Simulation summary

Q: What does HSE06@PBE give for a neutral O interstitial in trigonal Se (P3221) (27-atom cell)?
A: The computed widest gap near the Fermi level is 0.782 eV and the computed gap between filled and empty levels is 0.782 eV.
As measured, undoped Se (hexagonal selenium, P3121) has a band gap of 1.8 eV (quoted experimental value).

Task: estimate the SCAN result for InNa<sub>3</sub>O<sub>2</sub> (No. 47).
Answer: density of states within about 0.4 eV of the Fermi level 0.237 states/eV per atom

Task: estimate the SevenNet-0 (machine-learned potential) result for InP<sub>2</sub>S<sub>7</sub>Tl (No. 5).
Answer: formation energy -0.38 eV per atom

Task: estimate the PBE+D3(BJ) result for GeI<sub>2</sub>LaY (No. 10).
Answer: density 5.402 g/cm³, mean distance to the nearest neighbour 3.042 Å, lattice constant a 7.479 Å, lattice constant b 4.319 Å, lattice constant c 10.85 Å and β of the conventional cell 103.4 °

Q: What does PBEsol give for BaPt<sub>3</sub>Sb<sub>3</sub>Sr<sub>2</sub> (No. 155)?
A: The density of states within about 0.4 eV of the Fermi level is 0.521 states/eV per atom, the shear modulus (Hill average) is 26.46 GPa, the Young's modulus (Hill average) is 70.16 GPa, the highest zone-centre vibration of the computed cell is 198.2 cm⁻¹, the energy of mixing from BaPtSb and SrPtSb in the P-6m2 structure is 10.70 meV/atom and the Poisson's ratio (Hill average) is 0.326.

Q: What does r2SCAN give for Pb substituting for Bi in BiN<sub>2</sub>STa (No. 187) (with 25% lead)?
A: The lattice constant a is 3.588 Å, the lattice constant c is 14.13 Å, the mean distance from the doped site to its 3 nearest neighbours is 2.397 Å and the change in volume per atom is 0.769 %.

Task: estimate the GFN1-xTB (tight binding) result for Cl substituting for S (site 1 of 3) in a sheet of MoNbS<sub>3</sub>Se (with 16.7% chlorine) (remark: doubtful: the average over energy may be far from the value at the Fermi level itself, and can even change the other way).
Answer: density of states within about 0.4 eV of the Fermi level 0.406 states/eV per atom

Q: What does PBE+D3(BJ) give for a sheet of CuO<sub>2</sub>Sn (No. 99) (3-layer-thick film) (remark: doubtful)?
A: The mean spacing of the layers is 4.349 Å.

Task: estimate the PBE result for ordered In<sub>0.8</sub>Ga<sub>0.2</sub>As (No. 44) (remark: without LO-TO splitting).
Answer: highest zone-center phonon 231 cm⁻¹
In experiments on In0.8Ga0.2As (alloy, F-43m), the highest zone-centre phonon is 250 cm⁻¹ (far-infrared reflectivity).

Task: estimate the PBEsol result for a neutral As-on-In antisite defect (next to 3 As and 1 P) in AsIn<sub>3</sub>P<sub>2</sub> (No. 156) (24 atoms per supercell, pure elements as reference).
Answer: formation energy 1.60 eV

Task: estimate the HSE06 result for a sheet of ordered SnS<sub>0.5</sub>Se<sub>1.5</sub> (No. 6) (1-layer-thick film).
Answer: computed band gap 1.47 eV

Q: What does MACE-MPA-0+D3(BJ) (machine-learned potential) give for the thortveitite-type cadmium pyroarsenate (110) surface (thickness t = 16.4 Å)?
A: The surface energy is 0.56 J/m².

Task: estimate the PBE+D3(BJ) result for a sheet of HfZrS4 (P21/m) (2 layers).
Answer: electron affinity 5.31 eV

Task: estimate the LDA result for MoO<sub>12</sub>Re<sub>3</sub> (No. 229) (remark: doubtful).
Answer: density of states within about 0.4 eV of the Fermi level 0.174 states/eV per atom

Q: What does MACE-MPA-0 (machine-learned potential) give for As<sub>2</sub>FeRbZr (No. 119) (remark: doubtful: it relaxed to a cell whose proportions differ from the given one's by over 8%)?
A: The formation energy is -0.50 eV per atom.

Task: estimate the PBE result for Zn substituting for Al (site 3 of 4) in Al<sub>2</sub>GaN<sub>3</sub> (No. 156) (substitution level 1/16) (remark: doubtful: it includes the strain energy of another functional's geometry).
Answer: substitution energy 4.44 eV

Q: What does HSE06@PBE give for pyrite-type zinc diselenide (No. 205)?
A: The computed band gap is 1.65 eV.

Task: estimate the AM05 result for the L10 GaMn (110) surface (No. 123) (thickness t = 5.8 Å) (remark: doubtful: it includes the strain energy of another functional's geometry).
Answer: surface energy 1.88 J/m²

Q: What does PBE give for Ca substituting for La in rock-salt LaAs (Fm-3m) (6.25% Ca)?
A: The lattice constant a is 6.188 Å, the mean distance from the doped site to its 6 nearest neighbours is 3.113 Å and the change in volume per atom is -0.320 %.

Task: estimate the HSE06@PBE result for the Hg<sub>2</sub>MgTe<sub>3</sub> (100) surface (No. 119) (thickness t = 4.6 Å).
Answer: ionization energy 5.70 eV

Q: What does PBE give for the ordered W<sub>0.2</sub>Mo<sub>0.8</sub> (010) surface (No. 69) (thickness t = 4.4 Å)?
A: The work function is 4.20 eV.

Q: What does PW91 give for the (11-20) surface of wurtzite MgSe (P63mc) (8.4 Å film)?
A: The electron affinity is 3.48 eV.

Q: What does PET-OMAD-S (machine-learned potential) give for a neutral Ge-site vacancy (site 2 of 4) in Ge<sub>2</sub>SSe<sub>3</sub>Sn<sub>2</sub> (No. 6) (32 atoms per supercell, pure elements as reference) (remark: doubtful: it includes the strain energy of another functional's geometry)?
A: The formation energy is 1.35 eV.

Q: What does PBE give for L11 CuNi (remark: doubtful)?
A: The density of states within about 0.4 eV of the Fermi level is 0.967 states/eV per atom and the largest spin moment on one atom is 0.086 μB.

Task: estimate the r2SCAN result for Al<sub>2</sub>AsGa<sub>2</sub>N<sub>2</sub>P (No. 3).
Answer: computed band gap 0.00 eV

Task: estimate the r2SCAN result for H substituting for O (3-fold site) in MgZnGe2O6 (R3) (1 in 24).
Answer: lattice constant a 4.986 Å, lattice constant c 13.79 Å, mean distance from the doped site to its 3 nearest neighbours 2.026 Å and change in volume per atom 1.216 %

Task: estimate the PBE result for BaFe<sub>2</sub>S<sub>3</sub> (No. 63) (remark: doubtful).
Answer: volume 20.0 Å³ per atom
Experimentally, it has a volume of 21.70 Å³/atom (diffraction).

Q: What does PBEsol give for the (110) surface of TiAu4 (I4/m) (13.7 Å film)?
A: The surface energy is 1.45 J/m².

Q: What does r2SCAN give for Al<sub>2</sub>GaInP<sub>4</sub> (No. 111)?
A: The computed widest gap near the Fermi level is 1.797 eV and the computed gap between filled and empty levels is 1.797 eV.

Q: What does LAK give for a neutral Si-site vacancy (site 1 of 4) in ordered Si<sub>0.5</sub>Ge<sub>0.375</sub>Sn<sub>0.125</sub> (No. 25) (32 atoms per supercell, pure elements as reference) (remark: doubtful: it includes the strain energy of another functional's geometry)?
A: The formation energy is 3.62 eV.

Q: What does PET-OMat-S (machine-learned potential) give for the β-silicon nitride (0001) surface (thickness t = 4.4 Å)?
A: The surface energy is 2.82 J/m².
In the lab, Si3N4 (phase not stated) shows a mean surface energy of 1.8 J/m² (powder, clean, not oxidised).

Task: estimate the HSE06@PBE result for Ge substituting for B in KBBF (KBe2BO3F2) (R32) (1 in 4).
Answer: computed widest gap near the Fermi level 3.488 eV, computed gap between filled and empty levels 2.271 eV, net spin moment of the cell 1 μB and largest spin moment on one atom 0.200 μB
In experiments on undoped KBe2BO3F2 (R32), the optical gap is 8.45 eV (UV absorption edge).